Crystal, Symmetry, System, Theory, Remark, Static dielectric constant, experimental value
Ca5SrP3At3, Cm, under 1.5 GPa, r2SCAN, -, 11.0, -
BiK2IO6, Fm-3m, -, PBEsol, -, 28.6, -
Ga2CuLiSe3S, Cm, -, PBEsol, doubtful, 10.9, -
CaWO4, I41/a, -0.75% biaxial strain in the (001) plane, r2SCAN, -, 10.3, "unstrained CaWO4 (I41/a): static permittivity 10 (ceramic, microwave frequency, sintered 1150 C)"
anatase TiO2, I41/amd, +1.5% uniaxial strain along [100], PBEsol, -, 59.4, "unstrained TiO2 (anatase, I41/amd): static permittivity 31 (298 K, at 1 MHz)"
NaK2RbBr4, P2/m, -1.5% (001) biaxial strain, PBEsol, -, 6.8, -
In3ScO6, R3, -, r2SCAN, -, 13.6, -
NaGaO2, R-3m, +3% biaxial strain in the (0001) plane, PBEsol, -, 12.9, -
Mg3BeSeTeS2, Cm, -, r2SCAN, -, 7.3, -
SnAg3F7, Cm, under 2 GPa, PBEsol, doubtful, 11.5, -
cristobalite-type GeO2, P41212, -0.5% (100) biaxial strain, PBEsol, -, 5.8, "unstrained GeO2 (phase not stated): static permittivity 7.44 (in the basal plane, 298 K, infrared)"
TlNaSSe, I212121, -, PBEsol, doubtful, 11.4, -
Pb2ScLiO6, R3, uniaxial [11-20] strain of -0.8%, r2SCAN, -, 17.6, -
Ba2CN2Cl2, C2/m, -, N12, -, 8.1, -
V2ZnO6, Amm2, -, PBEsol, -, 15.2, "V2ZnO6 (C2/m): static permittivity 14.6 (polycrystal, microwave dielectric measurement)"
ZnWO4, I41/a, -, r2SCAN, -, 20.4, ZnWO4 (P2/c): static permittivity 16.6